Relaxed structures from a DFT study of Cu on Ce's site in CeO2 (Fm-3m)

They can include metastable forms and reference structures, such as a clean host or a free molecule. Learned potentials proposed many of the starting structures, and made any amorphous part.

A periodic cell (Ce19CuO40, charge -3), relaxed in r2SCAN with forces of up to 0.21 eV/Å left:
60
Lattice="-2.7188 5.4377 8.1565 8.1565 5.4377 2.7188 -8.1565 5.4377 -2.7188" pbc="T T T"
O -6.678 6.903 -1.244
Ce -2.719 2.725 -0.011
Ce -5.481 5.437 -0.032
Ce -2.718 8.151 -0.011
O -4.091 4.074 1.347
O -1.375 4.085 1.334
O -4.091 6.802 1.347
O -1.377 6.792 1.334
O 1.331 4.104 1.358
O 4.05 4.078 1.372
O -6.809 6.788 1.411
O 1.331 6.771 1.359
O 4.048 6.799 1.371
O -4.104 9.519 1.363
O -1.397 9.491 1.388
O 1.479 9.411 1.475
Ce 0.012 2.686 2.69
Ce -2.721 5.438 2.707
Ce 2.704 5.439 2.714
Cu 7.086 5.437 2.717
Ce -5.44 8.159 2.725
Ce 0.013 8.19 2.687
Ce -2.709 10.876 2.728
O -1.379 4.09 4.025
O -1.377 6.787 4.027
O -9.387 9.415 3.964
O 1.35 4.072 4.079
O -4.087 6.788 4.062
O 1.348 6.804 4.08
O 4.053 6.793 4.082
O 6.76 6.826 4.107
O -6.741 9.528 4.085
O -4.051 9.51 4.075
O -1.347 9.518 4.098
O 1.345 9.526 4.131
O -4.05 12.243 4.076
O -1.347 12.232 4.098
Ce 2.717 8.155 5.442
Ce -5.407 10.874 5.436
Ce -0.03 5.434 5.465
Ce -2.689 8.117 5.464
Ce -0.008 10.878 5.456
Ce -2.684 13.636 5.466
O -1.23 6.901 6.681
O -4.118 6.824 6.764
O 1.414 6.786 6.803
O -6.751 9.532 6.782
O -4.057 9.517 6.793
O -1.364 9.535 6.817
O 1.353 9.509 6.815
O 4.07 9.522 6.782
O -6.751 12.218 6.782
O -4.058 12.236 6.791
O -1.365 12.213 6.817
O 1.354 12.242 6.817
Ce -0.031 8.115 8.167
Ce -2.719 10.877 8.153
Ce 2.715 10.877 8.152
Ce -0.035 13.637 8.163
O 4.04 9.492 9.483

A periodic cell (Ce19CuO40, charge -1), relaxed in r2SCAN with forces of up to 0.26 eV/Å left:
60
Lattice="-2.7188 5.4377 8.1565 8.1565 5.4377 2.7188 -8.1565 5.4377 -2.7188" pbc="T T T"
O -6.688 6.91 -1.238
Ce -2.754 2.765 -0.007
Ce -5.484 5.438 -0.032
Ce -2.755 8.109 -0.006
O -1.383 4.056 1.344
O 1.335 4.109 1.345
O -1.382 6.82 1.344
O 1.334 6.767 1.345
O -1.355 9.585 1.29
O -4.097 4.074 1.371
O 4.069 4.072 1.366
O -6.82 6.791 1.407
O -4.097 6.801 1.373
O 4.068 6.804 1.365
O -4.082 9.513 1.367
O 1.47 9.402 1.481
Ce 0.05 2.703 2.684
Ce -2.715 5.438 2.718
Ce 2.699 5.438 2.711
Cu 7.024 5.439 2.72
Ce -5.446 8.163 2.738
Ce 0.05 8.172 2.684
Ce -2.746 10.877 2.754
O -1.37 4.089 4.028
O 6.8 6.732 4.007
O -1.37 6.787 4.027
O -9.391 9.408 3.954
O -1.358 9.506 4.046
O -1.355 12.247 4.048
O 1.36 4.068 4.069
O -4.09 6.8 4.115
O 1.361 6.808 4.068
O 4.074 6.801 4.086
O -6.744 9.525 4.088
O -4.046 9.515 4.08
O 1.336 9.523 4.126
O -4.046 12.236 4.079
Ce -5.417 10.876 5.44
Ce -0.016 10.875 5.445
Ce -0.023 5.439 5.465
Ce -2.653 8.123 5.458
Ce 2.71 8.151 5.458
Ce -2.655 13.628 5.458
O -1.236 6.905 6.673
O 1.413 6.788 6.808
O -6.759 9.532 6.795
O -4.069 9.484 6.788
O -1.377 9.54 6.795
O 1.347 9.518 6.812
O 4.067 9.516 6.835
O -6.761 12.219 6.795
O -1.377 12.212 6.794
O 1.347 12.233 6.812
O -4.069 12.267 6.789
O -4.075 6.727 6.867
Ce -2.729 10.875 8.149
Ce 2.679 10.876 8.13
Ce -0.041 8.109 8.157
Ce -0.04 13.641 8.158
O 4.08 9.587 9.587

A periodic cell (Ce19CuO40, charge +1, atomic moments summing to 1.8 μB), relaxed in r2SCAN with forces of up to 0.53 eV/Å left:
60
Lattice="-2.7188 5.4377 8.1565 8.1565 5.4377 2.7188 -8.1565 5.4377 -2.7188" pbc="T T T"
O -4.035 4.076 -1.345
O -4.245 6.819 -1.343
Ce -2.658 2.701 0.008
Ce 0.009 5.459 0.023
Ce -2.707 8.182 0.038
Cu 0.057 9.984 0.032
Ce -5.357 5.346 0.055
O -6.791 6.786 1.104
O 1.397 3.927 1.379
O -4.053 4.067 1.389
O -1.334 4.17 1.375
O -4.063 6.774 1.362
O 1.354 6.762 1.393
O 4.045 6.793 1.353
O -1.352 6.851 1.442
O -4.068 9.501 1.366
O 1.385 9.537 1.401
O -1.307 9.552 1.357
Ce 2.729 5.449 2.737
Ce -5.426 8.167 2.689
Ce -2.671 10.922 2.7
Ce -0.103 2.78 2.766
Ce -2.707 5.476 2.754
Ce 0.006 8.158 2.781
O -4.056 6.841 4.026
O -1.354 4.106 4.102
O 1.342 4.086 4.118
O 1.372 6.78 4.103
O 4.075 6.779 4.068
O -9.483 9.514 4.115
O -6.782 9.54 4.094
O -4.096 9.547 4.082
O -1.36 9.55 4.069
O 1.384 9.502 4.122
O -4.081 12.262 4.093
O 6.744 6.951 4.231
O -1.349 12.267 4.169
O -1.337 6.827 4.255
Ce -2.804 8.242 5.424
Ce 0.001 10.893 5.429
Ce 0.039 5.404 5.458
Ce 2.75 8.159 5.455
Ce -5.445 10.901 5.451
Ce -2.731 13.612 5.476
O -4.184 6.982 6.664
O 1.369 12.274 6.714
O 1.336 6.837 6.804
O -1.314 9.516 6.788
O 4.103 9.547 6.836
O -4.04 9.615 6.81
O 1.402 9.567 6.82
O -1.367 12.232 6.848
O -4.14 12.279 6.835
O -1.432 6.83 7.037
Ce 0.13 8.298 8.146
Ce 2.792 10.943 8.192
Ce 0.031 13.582 8.168
O -1.857 6.459 8.296
O 1.429 9.553 9.53
O 4.143 9.555 9.568

A periodic cell (Ce19CuO40, charge +3), relaxed in r2SCAN with forces of up to 0.31 eV/Å left:
60
Lattice="-2.7188 5.4377 8.1565 8.1565 5.4377 2.7188 -8.1565 5.4377 -2.7188" pbc="T T T"
O -4.283 6.828 -1.352
Ce -2.686 2.759 -0.08
Ce 0.017 5.461 0.013
Ce -2.728 8.131 0.023
Cu 0.029 9.732 0.022
Ce -5.372 5.364 0.05
O 0.372 1.015 0.682
O -0.966 1.435 1.139
O -6.78 6.807 1.148
O -4.059 6.76 1.343
O -1.266 9.503 1.306
O 1.332 9.505 1.323
O 1.432 4.016 1.394
O -4.07 4.072 1.357
O -1.341 4.102 1.396
O 1.356 6.766 1.355
O 4.022 6.818 1.351
O -4.029 9.496 1.377
O -1.345 6.804 1.46
Ce -2.696 5.445 2.746
Ce 2.786 5.465 2.723
Ce -5.407 8.153 2.698
Ce -2.697 10.837 2.732
Ce 0.002 2.844 2.782
Ce 0.029 8.116 2.784
O -4.021 6.817 4
O -1.368 9.527 4.029
O -1.382 12.266 3.978
O -1.303 4.09 4.126
O 1.391 4.107 4.108
O 1.469 6.786 4.082
O 4.297 6.792 4.085
O -6.799 9.533 4.078
O -4.085 9.531 4.091
O 1.381 9.502 4.074
O -4.123 12.225 4.086
O -9.558 9.595 4.163
O -1.291 6.816 4.344
Ce 0.076 5.403 5.443
Ce 2.771 8.168 5.436
Ce -5.47 10.909 5.436
Ce 0.009 10.896 5.383
Ce -2.726 13.582 5.422
Ce -2.789 8.219 5.46
O -4.258 6.997 6.593
O -1.275 9.559 6.736
O 1.38 12.265 6.723
O 1.24 6.844 6.786
O -6.778 9.529 6.793
O 4.128 9.511 6.83
O -4.046 9.62 6.815
O 1.434 9.579 6.771
O -4.15 12.272 6.821
O -1.367 12.265 6.756
O -1.872 7.207 7.716
Ce 0.144 8.356 8.138
Ce 0.029 13.566 8.139
Ce 2.786 10.95 8.152
O 1.469 9.564 9.516
O 4.19 9.545 9.605

A periodic cell (Ce19CuO40, charge -2, atomic moments summing to 1 μB), relaxed in r2SCAN with forces of up to 0.20 eV/Å left:
60
Lattice="-2.7188 5.4377 8.1565 8.1565 5.4377 2.7188 -8.1565 5.4377 -2.7188" pbc="T T T"
O -6.681 6.906 -1.241
Ce -2.734 2.738 -0.007
Ce -5.476 5.438 -0.035
Ce -2.735 8.138 -0.008
O -1.377 4.074 1.338
O -1.377 6.802 1.338
O -1.381 9.528 1.349
O -4.091 4.072 1.357
O 1.332 4.104 1.353
O 4.052 4.077 1.372
O -6.811 6.787 1.409
O -4.091 6.804 1.358
O 1.332 6.772 1.353
O 4.052 6.799 1.371
O -4.093 9.52 1.367
O 1.476 9.408 1.478
Ce 0.023 2.683 2.688
Ce -2.722 5.438 2.712
Ce 2.698 5.438 2.721
Cu 7.081 5.438 2.715
Ce -5.444 8.161 2.726
Ce 0.023 8.194 2.689
Ce -2.72 10.875 2.748
O -1.378 4.089 4.021
O -1.378 6.788 4.021
O -9.39 9.411 3.957
O 1.352 4.068 4.073
O -4.093 6.792 4.081
O 1.352 6.808 4.073
O 4.064 6.793 4.086
O 6.775 6.787 4.067
O -6.742 9.528 4.081
O -4.049 9.509 4.078
O -1.352 9.514 4.087
O 1.346 9.527 4.128
O -4.049 12.243 4.077
O -1.351 12.238 4.087
Ce 2.711 8.153 5.445
Ce -5.411 10.876 5.43
Ce -0.031 5.438 5.459
Ce -2.678 8.112 5.463
Ce -0.004 10.875 5.452
Ce -2.679 13.64 5.463
O -1.234 6.903 6.676
O -4.104 6.786 6.803
O 1.415 6.786 6.8
O -6.746 9.531 6.786
O -4.062 9.506 6.792
O -1.37 9.538 6.809
O 1.352 9.511 6.817
O 4.064 9.522 6.8
O -6.746 12.221 6.786
O -4.062 12.246 6.792
O -1.37 12.214 6.808
O 1.352 12.241 6.817
Ce 2.698 10.875 8.145
Ce -0.034 8.107 8.161
Ce -2.72 10.876 8.153
Ce -0.034 13.645 8.161
O 4.053 9.528 9.523

A periodic cell (Ce19CuO40, atomic moments summing to 0.9 μB), relaxed in r2SCAN with forces of up to 0.17 eV/Å left:
60
Lattice="-2.7188 5.4377 8.1565 8.1565 5.4377 2.7188 -8.1565 5.4377 -2.7188" pbc="T T T"
O -4.061 4.092 -1.354
O -6.709 6.874 -1.279
Ce -2.758 2.769 -0.001
Ce -5.467 5.446 -0.014
Ce -2.756 8.113 0
O -1.357 9.59 1.293
O -4.093 4.084 1.376
O -1.381 4.064 1.356
O 1.337 4.095 1.351
O 4.066 4.071 1.358
O -6.817 6.802 1.377
O -4.091 6.798 1.376
O -1.38 6.817 1.354
O 1.339 6.789 1.354
O 4.067 6.806 1.358
O 1.442 9.445 1.432
O -4.08 9.514 1.366
Ce 0.019 2.714 2.699
Ce -2.722 5.44 2.732
Ce 2.71 5.439 2.717
Cu 7.02 5.442 2.722
Ce -5.447 8.166 2.724
Ce 0.013 8.162 2.701
Ce -2.752 10.878 2.758
O 6.796 6.734 4.01
O -9.412 9.44 3.992
O -1.374 4.081 4.054
O 1.354 4.073 4.065
O -4.096 6.804 4.116
O -1.375 6.795 4.051
O 1.352 6.805 4.065
O 4.075 6.804 4.084
O -6.752 9.522 4.083
O -4.057 9.517 4.087
O -1.369 9.505 4.053
O 1.339 9.511 4.089
O -4.057 12.238 4.086
O -1.367 12.249 4.054
Ce 2.71 8.151 5.442
Ce -5.425 10.877 5.439
Ce -0.014 10.877 5.428
Ce -0.01 5.443 5.461
Ce -2.684 8.13 5.462
Ce -2.686 13.624 5.46
O -1.253 6.881 6.705
O 1.407 6.795 6.804
O -4.078 9.494 6.795
O -1.378 9.537 6.785
O 1.344 9.518 6.789
O 4.06 9.513 6.835
O -6.775 12.226 6.802
O -1.377 12.221 6.785
O 1.346 12.235 6.79
O -4.077 12.262 6.794
O -4.086 6.729 6.87
Ce -0.023 8.127 8.144
Ce 2.669 10.877 8.123
Ce -0.018 13.623 8.141
Ce -2.725 10.878 8.153
O 4.07 9.591 9.591

A periodic cell (Ce19CuO40, charge +2, atomic moments summing to 0.9 μB), relaxed in r2SCAN with forces of up to 0.19 eV/Å left:
60
Lattice="-2.7188 5.4377 8.1565 8.1565 5.4377 2.7188 -8.1565 5.4377 -2.7188" pbc="T T T"
O -4.065 4.068 -1.337
O -4.246 6.807 -1.336
Ce -2.65 2.697 0.008
Ce 0.009 5.453 0.019
Ce -2.738 8.146 0.034
Cu 0.025 9.77 0.035
Ce -5.358 5.361 0.063
O -6.792 6.784 1.115
O -1.274 9.538 1.308
O 1.322 9.553 1.341
O 1.409 3.97 1.378
O -4.051 4.066 1.401
O -1.33 4.163 1.38
O -4.067 6.764 1.366
O 1.365 6.772 1.391
O -4.038 9.497 1.37
O -1.36 6.836 1.454
Ce 2.75 5.443 2.733
Ce -5.427 8.176 2.687
Ce -2.676 10.942 2.694
Ce -0.087 2.78 2.753
Ce -2.708 5.459 2.765
Ce 0.01 8.13 2.788
O -4.055 6.842 4.019
O -1.373 9.54 4.029
O -1.34 4.091 4.124
O 1.36 4.09 4.108
O 1.382 6.772 4.096
O 4.083 6.781 4.067
O -6.824 9.539 4.086
O 1.387 9.486 4.09
O -4.114 9.552 4.086
O -4.081 12.257 4.088
O 6.752 6.95 4.222
O -9.558 9.528 4.168
O -1.352 12.254 4.153
O -1.328 6.817 4.273
Ce 0.052 5.413 5.441
Ce -2.806 8.249 5.411
Ce -5.462 10.896 5.445
Ce 0.003 10.884 5.414
Ce 2.751 8.16 5.457
Ce -2.731 13.583 5.454
O -4.169 6.984 6.657
O 1.373 12.275 6.713
O 1.332 6.836 6.8
O -1.32 9.52 6.769
O -4.055 9.616 6.808
O 1.404 9.579 6.799
O -1.364 12.231 6.831
O -4.148 12.276 6.826
O 4.106 9.539 6.866
O -1.418 6.813 7.113
Ce 0.131 8.313 8.147
Ce 2.794 10.962 8.185
Ce 0.037 13.562 8.163
O -1.78 6.527 8.361
O 1.458 9.544 9.517
O 1.339 12.23 9.501
O 4.18 9.557 9.623

A periodic cell (Ce19CuO40, charge +5), relaxed in r2SCAN with forces of up to 0.15 eV/Å left:
60
Lattice="-2.7188 5.4377 8.1565 8.1565 5.4377 2.7188 -8.1565 5.4377 -2.7188" pbc="T T T"
O -4.07 4.11 -1.356
O -4.302 6.846 -1.342
Ce -2.711 2.809 -0.078
Ce 0.019 5.451 0.012
Ce -2.74 8.117 0.041
Cu 0.026 9.671 0.015
Ce -5.368 5.37 0.067
O 0.252 0.931 0.604
O -0.935 1.371 1.119
O -6.791 6.824 1.131
O -1.277 9.481 1.305
O 1.328 9.488 1.325
O 1.438 3.984 1.4
O -4.06 4.084 1.361
O -1.34 4.066 1.405
O 1.4 6.745 1.352
O -4.055 6.763 1.372
O -4.041 9.504 1.368
O -1.327 6.779 1.462
Ce 2.803 5.477 2.715
Ce -5.414 8.164 2.701
Ce -2.725 10.846 2.732
Ce -2.689 5.456 2.752
Ce 0.042 8.111 2.779
Ce 0.007 2.911 2.859
O -4.035 6.845 4.039
O -1.374 9.553 4.023
O -1.385 12.293 3.965
O 1.389 4.136 4.115
O 1.49 6.799 4.083
O 4.322 6.807 4.059
O -6.794 9.544 4.081
O 1.377 9.512 4.084
O -4.09 9.553 4.074
O -4.135 12.231 4.078
O -1.303 4.123 4.15
O -9.553 9.572 4.158
O -1.286 6.843 4.34
Ce 2.779 8.178 5.435
Ce -2.775 8.279 5.387
Ce -5.481 10.927 5.442
Ce 0.006 10.904 5.381
Ce -2.725 13.562 5.412
Ce 0.083 5.429 5.455
O -4.13 6.927 6.663
O -1.375 12.233 6.748
O 1.377 12.269 6.7
O 1.223 6.866 6.797
O -1.281 9.497 6.75
O 4.134 9.525 6.825
O -4.062 9.61 6.799
O 1.44 9.595 6.783
O -4.158 12.268 6.825
O -2.057 7.109 7.742
Ce 0.174 8.39 8.145
Ce 2.81 10.938 8.144
Ce 0.041 13.564 8.126
O 1.475 9.579 9.507
O 1.393 12.288 9.473
O 4.195 9.524 9.605

A periodic cell (Ce19CuO40, charge +5), relaxed in r2SCAN with forces of up to 0.17 eV/Å left:
60
Lattice="-2.7188 5.4377 8.1565 8.1565 5.4377 2.7188 -8.1565 5.4377 -2.7188" pbc="T T T"
O -6.804 6.641 -1.629
Ce -2.695 2.718 -0.008
Ce -2.695 8.116 -0.011
Ce -5.278 5.417 0.054
O 1.351 9.629 1.095
O -6.781 6.785 1.184
O -1.359 9.562 1.248
O 1.408 4.009 1.314
O 1.409 6.821 1.314
O -4.08 9.48 1.316
O -1.32 4.049 1.433
O -4.03 4.075 1.36
O -4.03 6.76 1.36
O -1.32 6.787 1.431
Ce -5.424 8.129 2.649
Ce -0.032 2.705 2.71
Ce 2.761 5.417 2.664
Cu 7.018 5.418 2.664
Ce -0.031 8.126 2.71
Ce -2.764 10.854 2.675
Ce -2.686 5.418 2.773
O 1.375 9.485 3.902
O 1.379 4.067 4.012
O 6.798 6.713 3.966
O 1.379 6.766 4.013
O 4.076 6.792 4.037
O -6.894 9.469 4.024
O -1.395 9.496 3.996
O -1.394 12.21 3.998
O -4.045 6.802 4.052
O -4.135 9.504 4.066
O -4.136 12.205 4.065
O -1.325 4.036 4.273
O -1.325 6.796 4.274
Ce 0.164 5.416 5.309
O -9.74 9.935 5.251
Ce 0.002 10.854 5.336
Ce 2.732 8.144 5.369
Ce -2.789 8.223 5.368
Ce -5.468 10.854 5.428
Ce -2.789 13.486 5.367
O 1.262 6.8 6.744
O -1.326 9.403 6.733
O 1.4 9.525 6.689
O 1.401 12.183 6.69
O -1.326 12.307 6.733
O -4.001 6.725 6.801
O -6.78 9.478 6.793
O -4.065 9.506 6.799
O 4.111 9.47 6.772
O -6.781 12.229 6.792
O -4.064 12.203 6.798
O -1.591 6.328 7.967
Ce 0.163 8.267 8.126
Ce -2.681 10.854 8.15
Ce 2.788 10.854 8.071
Ce 0.166 13.439 8.127
O 1.436 9.505 9.443
O 1.437 12.202 9.445
O 4.155 9.549 9.52

A periodic cell (Ce19CuO40, charge +5, atomic moments summing to 1.7 μB), relaxed in r2SCAN with forces of up to 0.47 eV/Å left:
60
Lattice="-2.7188 5.4377 8.1565 8.1565 5.4377 2.7188 -8.1565 5.4377 -2.7188" pbc="T T T"
O -6.826 6.794 -1.619
O -4.111 4.024 -1.355
O -4.059 6.776 -1.353
Ce -2.721 2.726 0.003
Ce -2.68 8.108 0.003
Ce -5.295 5.442 0.052
O 1.418 9.686 0.877
O -6.781 6.786 1.193
O 1.411 4.069 1.326
O 1.396 6.831 1.329
O -4.045 9.474 1.329
O -1.289 9.573 1.255
O -1.328 4.046 1.441
O -4.051 4.088 1.368
O -4.037 6.758 1.368
O -1.331 6.782 1.444
Ce -0.033 2.719 2.718
Ce 2.764 5.409 2.683
Cu 7.045 5.432 2.674
Ce -5.417 8.126 2.662
Ce -0.037 8.083 2.737
Ce -2.76 10.847 2.69
Ce -2.69 5.407 2.781
O 1.364 9.477 3.847
O 1.384 4.063 4.032
O 6.775 6.717 3.975
O 1.37 6.753 4.033
O 4.068 6.791 4.049
O -6.899 9.446 4.034
O -1.403 9.475 4.003
O -1.391 12.203 4.002
O -4.037 6.789 4.06
O -4.138 9.491 4.08
O -4.136 12.194 4.074
O -1.32 4.021 4.276
O -1.323 6.786 4.283
O -9.601 9.825 5.033
Ce 0.151 5.402 5.337
Ce 0.005 10.831 5.325
Ce 2.732 8.131 5.373
Ce -2.793 8.218 5.393
Ce -5.477 10.839 5.437
Ce -2.788 13.468 5.378
O -1.332 9.427 6.724
O 1.402 9.499 6.674
O 1.416 12.155 6.686
O -1.32 12.252 6.719
O -4.045 6.718 6.799
O 1.256 6.774 6.762
O -4.088 9.498 6.81
O 4.113 9.451 6.784
O -4.064 12.206 6.808
O -1.718 6.724 7.949
Ce 0.154 8.264 8.142
Ce 2.789 10.834 8.071
Ce 0.166 13.357 8.114
Ce -2.682 10.845 8.152
O 1.467 9.492 9.463
O 4.201 9.556 9.542
O 1.432 12.169 9.465

A periodic cell (Ce19CuO40, charge +4, atomic moments summing to 0.9 μB), relaxed in r2SCAN with forces of up to 0.24 eV/Å left:
60
Lattice="-2.7188 5.4377 8.1565 8.1565 5.4377 2.7188 -8.1565 5.4377 -2.7188" pbc="T T T"
O -6.781 6.737 -1.597
Ce -2.698 2.718 -0.01
Ce -5.313 5.417 0
Ce -2.7 8.113 -0.009
O 1.377 9.534 1.123
O -6.783 6.786 1.183
O -1.341 9.564 1.238
O 1.391 4.048 1.314
O -4.048 4.076 1.346
O -4.048 6.757 1.346
O 1.393 6.786 1.315
O -4.068 9.479 1.328
O -1.336 4.043 1.436
O -1.336 6.789 1.435
Ce -5.429 8.125 2.649
Ce -0.018 2.709 2.696
Ce 2.752 5.417 2.677
Cu 7.101 5.411 2.653
Ce -0.017 8.124 2.695
Ce -2.752 10.854 2.681
Ce -2.7 5.418 2.765
O 1.374 9.486 3.902
O 1.37 4.073 4.025
O 6.817 6.703 3.954
O 1.371 6.762 4.025
O 4.089 6.791 4.048
O -6.887 9.478 4.023
O -1.393 9.489 3.99
O -1.392 12.219 3.991
O -4.048 6.802 4.051
O -4.125 9.497 4.072
O -4.125 12.213 4.071
O -1.333 4.04 4.288
O -1.332 6.793 4.289
Ce 0.141 5.417 5.342
Ce 0.011 10.855 5.333
Ce 2.727 8.146 5.369
Ce -2.783 8.219 5.385
Ce -5.453 10.855 5.424
Ce -2.782 13.489 5.386
O 1.269 6.794 6.743
O -1.325 9.433 6.717
O 1.401 9.523 6.689
O 1.401 12.187 6.689
O -1.325 12.277 6.717
O -4.009 6.709 6.79
O -6.762 9.487 6.782
O -4.058 9.498 6.804
O 4.108 9.471 6.77
O -6.763 12.222 6.782
O -4.058 12.21 6.804
O -1.593 6.583 7.924
O -1.589 15.123 7.923
Ce 0.138 8.257 8.144
Ce 2.761 10.854 8.075
Ce 0.139 13.453 8.144
Ce -2.683 10.855 8.151
O 1.428 9.51 9.47
O 4.143 9.556 9.508
O 1.428 12.199 9.471

A periodic cell (Ce19CuO40, charge +4, atomic moments summing to 2.8 μB), relaxed in r2SCAN with forces of up to 0.20 eV/Å left:
60
Lattice="-2.7188 5.4377 8.1565 8.1565 5.4377 2.7188 -8.1565 5.4377 -2.7188" pbc="T T T"
O -6.787 6.697 -1.582
Ce -2.669 2.688 -0.015
Ce -5.283 5.417 0.046
Ce -2.67 8.146 -0.015
O 1.369 9.568 1.139
O -6.778 6.789 1.193
O 1.407 4.031 1.319
O -4.033 4.071 1.343
O -4.033 6.763 1.344
O 1.406 6.799 1.32
O -4.072 9.485 1.317
O -1.344 9.52 1.286
O -1.324 4.058 1.429
O -1.324 6.776 1.427
Cu 7.359 5.42 2.642
Ce -5.424 8.127 2.648
Ce -0.045 2.715 2.718
Ce 2.766 5.417 2.67
Ce -0.045 8.119 2.717
Ce -2.73 10.855 2.651
Ce -2.696 5.417 2.756
O 1.38 9.482 3.912
O 1.381 4.071 4.021
O -4.042 6.802 4.016
O 1.382 6.764 4.021
O 4.086 6.787 4.036
O 6.814 6.753 4.005
O -6.933 9.472 4.031
O -1.389 9.502 4.007
O -1.389 12.206 4.008
O -4.154 9.505 4.061
O -4.155 12.204 4.061
O -1.327 4.038 4.272
O -1.327 6.794 4.272
Ce 0.151 5.417 5.309
Ce 0.01 10.854 5.34
Ce 2.734 8.144 5.366
Ce -2.805 8.233 5.367
Ce -5.484 10.855 5.428
Ce -2.805 13.477 5.368
O -4.009 6.781 6.716
O -1.32 9.432 6.732
O 1.408 9.522 6.698
O 4.114 9.47 6.735
O 1.409 12.186 6.698
O -1.321 12.277 6.731
O 1.223 6.8 6.751
O -6.785 9.474 6.785
O -4.07 9.519 6.799
O -6.787 12.236 6.785
O -4.071 12.19 6.8
O -1.732 6.55 8
O -1.731 15.147 8.001
Ce 0.148 8.291 8.129
Ce 2.814 10.854 8.087
Ce 0.149 13.417 8.129
Ce -2.684 10.854 8.152
O 4.146 9.491 9.436
O 1.433 9.515 9.454
O 1.434 12.193 9.455

A periodic cell (Ce19CuO40, atomic moments summing to 1 μB), relaxed in r2SCAN with forces of up to 0.18 eV/Å left:
60
Lattice="-2.7188 5.4377 8.1565 8.1565 5.4377 2.7188 -8.1565 5.4377 -2.7188" pbc="T T T"
O -4.04 4.066 -1.344
O -4.209 6.808 -1.326
Ce -2.664 2.687 0.013
Ce -5.368 5.34 0.036
Ce 0.008 5.458 0.025
Ce -2.721 8.177 0.028
Cu 0.042 9.94 0.043
O -6.792 6.784 1.087
O 1.389 3.966 1.399
O -4.059 4.062 1.383
O -1.341 4.159 1.376
O -4.073 6.771 1.373
O -1.362 6.839 1.421
O 1.346 6.761 1.395
O 4.036 6.784 1.35
O -4.076 9.499 1.371
O -1.332 9.537 1.371
O 1.385 9.509 1.419
Ce -0.099 2.776 2.747
Ce 2.718 5.437 2.735
Ce -5.427 8.166 2.698
Ce -2.676 10.912 2.708
Ce -2.712 5.473 2.754
Ce 0.001 8.155 2.775
O -4.064 6.825 4.038
O -1.36 4.096 4.098
O 1.339 4.078 4.125
O 1.361 6.785 4.11
O 4.059 6.771 4.071
O -9.484 9.503 4.112
O -6.781 9.528 4.103
O -4.091 9.536 4.088
O -1.351 9.546 4.083
O 1.385 9.504 4.125
O -4.06 12.253 4.093
O -1.349 6.819 4.2
O 6.717 6.945 4.245
O -1.34 12.262 4.171
Ce 0.002 10.89 5.431
Ce 0.021 5.412 5.482
Ce -2.783 8.212 5.457
Ce 2.747 8.153 5.457
Ce -5.439 10.893 5.454
Ce -2.726 13.614 5.476
O -4.193 6.965 6.682
O 1.365 12.264 6.712
O 1.381 6.816 6.816
O 4.095 9.536 6.833
O -4.049 9.602 6.819
O -1.334 9.554 6.801
O 1.39 9.554 6.808
O -1.368 12.241 6.849
O -4.127 12.275 6.826
O -1.369 6.828 6.881
Ce 0.078 8.254 8.126
Ce 2.779 10.925 8.196
Ce 0.019 13.583 8.171
O -1.597 6.605 8.298
O 1.412 9.54 9.53
O 4.126 9.552 9.561

A periodic cell (Ce19CuO40, charge +4, atomic moments summing to 0.9 μB), relaxed in r2SCAN with forces of up to 0.21 eV/Å left:
60
Lattice="-2.7188 5.4377 8.1565 8.1565 5.4377 2.7188 -8.1565 5.4377 -2.7188" pbc="T T T"
O -4.292 6.84 -1.35
Ce -2.701 2.785 -0.089
Ce 0.019 5.451 0.013
Ce -2.733 8.126 0.029
Cu 0.026 9.671 0.019
Ce -5.367 5.374 0.06
O 0.299 0.956 0.622
O -0.934 1.393 1.104
O -6.789 6.824 1.132
O -1.269 9.483 1.307
O 1.329 9.49 1.325
O 1.437 3.988 1.4
O -4.071 4.076 1.363
O -1.341 4.079 1.406
O 1.369 6.746 1.353
O -4.055 6.76 1.353
O -4.035 9.496 1.371
O -1.34 6.784 1.466
Ce 2.798 5.468 2.72
Ce -5.406 8.156 2.697
Ce -2.716 10.84 2.731
Ce 0 2.893 2.837
Ce -2.698 5.452 2.757
Ce 0.034 8.112 2.785
O -4.022 6.834 4.013
O -1.369 9.548 4.028
O -1.387 12.28 3.968
O -1.303 4.114 4.146
O 1.39 4.126 4.115
O 1.485 6.797 4.075
O 4.317 6.8 4.07
O -6.802 9.541 4.079
O -4.092 9.545 4.082
O 1.38 9.508 4.078
O -4.127 12.231 4.086
O -9.558 9.579 4.163
O -1.284 6.836 4.355
Ce 2.772 8.167 5.441
Ce -2.79 8.257 5.416
Ce -5.479 10.922 5.432
Ce 0.018 10.9 5.379
Ce -2.731 13.576 5.421
Ce 0.084 5.425 5.457
O -4.215 6.989 6.612
O -1.272 9.517 6.747
O -1.369 12.238 6.746
O 1.378 12.276 6.711
O 1.229 6.863 6.794
O -6.783 9.542 6.792
O 4.132 9.517 6.828
O -4.054 9.623 6.807
O 1.442 9.594 6.778
O -4.157 12.266 6.825
O -1.946 7.123 7.755
Ce 0.178 8.384 8.143
Ce 0.032 13.564 8.132
Ce 2.805 10.96 8.153
O 1.479 9.578 9.511
O 1.33 12.275 9.498
O 4.188 9.527 9.604
